DFT results

## MnPt2 (space group Immm, #71)
HSE06 results
remark: not the ground state
volume: 15.4 Å³/atom

## TaW2MoSi8 (space group Cmmm)
r2SCAN results
volume: 13.7 Å³/atom

## AlTlBi2 (space group I-42d, #122)
PBEsol results
volume: 35.9 Å³/atom

## MgCuAl (space group Imma)
HISS results
volume: 15.9 Å³/atom

## WAl (space group P4/mmm)
PBEsol results
volume: 15.1 Å³/atom

## Ta2PtPd (space group Amm2, #38)
r²SCAN+SOC results
volume: 16.4 Å³/atom

## chalcopyrite AGSe
B1WC results
volume: 24.1 Å³/atom
experiment: volume 24.26 Å³/atom (diffraction)

## MoPt4 (space group I4/m, #87)
vdW-DF2 results
volume: 17.0 Å³/atom